First-principles data

Formula & Space group & Case & Functional & Remark & Result & experimental value \\
\hline
Ti4NbN5 & Immm & - & GGA-PBEsol & - & energy of formation -1.81 eV/atom & - \\
KTlAl2Cl8 & Cmmm & - & GGA-PBEsol & - & energy of formation -1.48 eV/atom & - \\
RuNiAl2 & Fm-3m & - & GGA-PBE & - & density 6.921 g/cm³; mean distance to the nearest neighbour 2.554 Å; lattice constant a 5.898 Å; mean distance from the Ni site to its 8 nearest neighbours 2.554 Å & - \\
Ba2LaNbO6 & C2/m & -2% (100) biaxial strain & HSE06@PBE & - & calculated band gap 5.11 eV & - \\
K3ClBr2 & P3m1 & P3m1 ordered phase, 12% dissimilar pairs & PET-OMAD-S (machine-learned potential) & - & volume 33.6 Å³/atom & - \\
ordered Sn0.1Si0.9 & I-4m2 & uniaxial [001] strain of -1% & GGA-PBEsol & without LO-TO splitting & top optical phonon 493 cm-1 & - \\
AgCu2In & F-43m & - & GGA-PBE & - & density of states within about 0.2 eV of the Fermi level 0.267 states/eV per atom; mean Fermi velocity 12.86 10⁵ m/s & - \\
BiFeAl2O6 & R3 & - & GGA-PBE & not the ground state & calculated band gap 0.83 eV & - \\
Hf2ZrO6 & Immm & - & SevenNet-l3i5 (machine-learned potential) & - & energy of formation -3.40 eV/atom & - \\
Ba2H3NO6 & P-62m & +1.2% (0001) biaxial strain & GGA-PBEsol & - & lowest optical phonon at the zone centre (negative if imaginary) -45.58 cm⁻¹; mean electronic relative permittivity 2.949; long-wavelength refractive index (mean over directions) 1.717; birefringence (extraordinary less ordinary index) -0.052 & unstrained Ba2H3NO6 (P-62m): size of the birefringence 0.08 (at 589.6 nm, retardation in a polarizing microscope) \\
ordered In0.5Ga0.5S & P-6m2 & - & PBE+D3(BJ) & - & bulk modulus 32 GPa & - \\
2H-tungsten(IV) selenide & - & +1.6% (0001) biaxial strain, out-of-plane dimension fixed & DFT-LDA & - & energy relative to the unstrained cell 7.151 meV/atom; mean in-plane stress, positive in tension 3.793 GPa & - \\
B2 TiRu & Pm-3m & - & GGA-PBE & - & density 8.463 g/cm³; mean distance to the nearest neighbour 2.668 Å; lattice constant a 3.080 Å; mean distance from the Ru site to its 8 nearest neighbours 2.668 Å & a = 3.067 Å (B2) \\
AgCuPdSn & R3m & - & r2SCAN+SOC & - & density of states within about 0.2 eV of the Fermi level 0.317 states/eV per atom & - \\
HfSnSiGeTe8 & - & 2D form & GGA-PBE & doubtful & work function 4.65 eV & - \\
perovskite CaPdH3 & Pm-3m & - & DFT-LDA & - & volume 9.7 Å³/atom & - \\
Ba10InAl10Bi & Pmm2 & +2.4% (001) biaxial strain & SevenNet-l3i5 (machine-learned potential) & - & energy relative to the unstrained cell 4.882 meV/atom; mean in-plane stress, positive in tension 0.982 GPa & - \\
PdPt3SiGe3 & Pm & - & SevenNet-0 (machine-learned potential) & - & shear modulus (Hill average) 15.79 GPa; Young's modulus (Hill average) 45.61 GPa & - \\
Pb2SnTiO6 & P4/mmm & - & mBJ & - & calculated band gap 2.44 eV & - \\
Ti3Zn & Pm-3m & - & PBE+SOC & - & density of states within about 0.2 eV of the Fermi level 1.081 states/eV per atom & - \\
PtV2P2Br2 & C2/m & -1% uniaxial strain along [100] & GGA-PBE & - & volume 19.0 Å³/atom & - \\
SnO2 & P3221 & - & GGA-PBE & without LO-TO splitting & top optical phonon 701 cm-1 & SnO2 (rutile, P42/mnm): highest zone-centre phonon 782 cm⁻¹ (single crystal, B2g) \\
orthorhombic-I hafnium dioxide & - & +1.6% (100) biaxial strain & HSE06@PBE & - & calculated band gap 5.85 eV & unstrained HfO2 (phase not stated): band gap 5.5 eV \\
AlB4N3P2 & Cm & - & r²SCAN & doubtful: it includes the strain energy of another functional's geometry & energy of formation -0.58 eV/atom & - \\